{"compound": "TiNb3Si2C6", "space_group": "P3m1", "method": "LDA", "remark": "doubtful: it includes the strain energy of another functional's geometry", "E_form [eV atom⁻¹]": 0.0}
{"compound": "Cu2HOI", "space_group": "Pnma", "method": "PBEsol", "E_form [eV atom⁻¹]": -0.4}
{"compound": "PbO", "space_group": "Fm-3m", "method": "MACE-MPA-0 (machine-learned potential)", "V/N [Å^3/atom]": 18, "measured": "PbO (P4/nmm): volume 19.68 Å³/atom (77 K, diffraction)"}
{"compound": "ordered Ta0.5Nb0.5Co3", "space_group": "P4/mmm", "system": "+2.25% shear strain between [110] and [001]", "method": "PBE", "energy relative to the unstrained structure [meV atom⁻¹]": 3.194, "shear stress component [GPa]": 3.775}
{"compound": "Mg14AlSb", "space_group": "P-6m2", "system": "-1.2% biaxial strain in the (10-10) plane", "method": "PBE", "remark": "doubtful", "energy relative to the unstrained structure [meV atom⁻¹]": 1.389}
{"compound": "LaZrCoAu", "space_group": "Amm2", "method": "PBEsol", "average DOS within approximately ±0.2 eV of the Fermi level [states/eV per atom]": 0.869, "average vF [10⁵ m/s]": 3.297}
{"compound": "Al3PAsSb", "space_group": "P3m1", "system": "at 2 GPa", "method": "PBE", "remark": "without LO-TO splitting", "top zone-centre optical mode [1/cm]": 420}
{"compound": "CoZnO2", "space_group": "Cm", "method": "rigid-ion Morse (force field)", "compression modulus [GPa]": 133}